Computed values

## ZrN, (10-10) film, about 11 Å thick, with C for the outermost N
DFT (LDA) results
WF: 4.53 eV

## monoclinic ordered Na0.5Li0.5Ta0.5Nb0.5O3 [C2, no. 5]
SevenNet-l3i5 (machine-learned potential) results
atomic volume: 13.5 Å3/atom

## γ-Ge3N4
HSE06@PBE results
calculated maximum gap around the Fermi energy: 3.332 eV
calculated E_LUMO − E_HOMO: 3.332 eV

## defect chalcopyrite ZnGa2S4
PBE0+D4 results
calculated maximum gap around the Fermi energy: 4.228 eV
calculated E_LUMO − E_HOMO: 4.228 eV

## hexagonal NbMoS4 [P-6m2, no. 187], neutral S vacancy defect (next to 3 Nb), 24-atom cell, from the pure elements
r2SCAN+rVV10 results
E_f: 2.68 eV

## trigonal Au3AgIn [P3m1, no. 156], (11-20) surface plane, 9.2 Å film
PBE+D4 results
electronic density of states near the Fermi level (within about 0.2 eV): 0.361 states/eV per atom

## 3R-MoSSe [R3m, no. 160], 2D sheet, 2 layers
rev-vdW-DF2 results
calculated lowest direct bandgap: 0.990 eV

## hexagonal TiNb3C2N2 [P-6m2, no. 187], (11-20) surface plane, 7.6 Å film
WC results
WF: 3.63 eV

## tetragonal SnSb [P4/mmm, no. 123], (110) surface plane, 8.7 Å film
PW91 results
WF: 3.86 eV

## monoclinic GaAl5PAs5 [Pm, no. 6], neutral F interstitial, 24-atom cell, from the pure elements
DFT (LDA) results
remark: doubtful: it includes the strain energy of another functional's geometry
E_f: -2.92 eV

## bcc Nb
DFT-PBEsol results
cell parameter a: 3.272 Å
experimental value: a = 3.3 Å (293 K, X-ray diffraction)

## brucite-type H2CdO2, under -1.6% of biaxial strain in the (0001) plane (on the ordered crystal's own axes)
PBE+D3 results
calculated maximum gap around the Fermi energy: 1.706 eV
calculated E_LUMO − E_HOMO: 1.706 eV
experimental value: H2CdO2 (P-3m1): band gap = 4.45 eV (nanostructure, 40 nm, optical absorption)

## tetragonal ordered Mg0.2Hg0.8S [I-4m2, no. 119]
DFT-PBEsol results
remark: without LO-TO splitting
highest phonon wavenumber at q = 0 (without LO–TO splitting): 344 cm^-1

## cubic NaAg3Li4Se4 [P-43m, no. 215]
DFT-PBE results
harmonic average of the effective mass of holes over crystal directions: 0.304 m0
G_Hill: 15.32 GPa
Hill-averaged Young's modulus: 40.84 GPa
highest Γ-point phonon frequency of the simulation cell: 298.6 cm^-1
formation energy referenced to the F-43m phases of NaLiSe and AgLiSe: 5.606 meV per atom

## monoclinic Sc2Y3AlN6 [P2/m, no. 10], neutral N vacancy defect (next to 4 Sc and 2 Y), 24-atom cell, from the pure elements
DFT (LDA) results
remark: doubtful: it includes the strain energy of another functional's geometry
E_f: 3.80 eV

## YInSiGeO7 [P1]
DFT-PBE results
formation energy from the elements: -2.43 eV per atom